First-principles data

[PBEsol] trigonal Te (space group P3121), (0001) surface, 10.0 Å film: work function Φ = 4.4 eV [experiment: Te (P3121): work function 4.95 eV]
[PBE+D3(BJ)] hafnium ditelluride (space group P-3m1), atomically thin sheet, 2 layers: work function Φ = 4.7 eV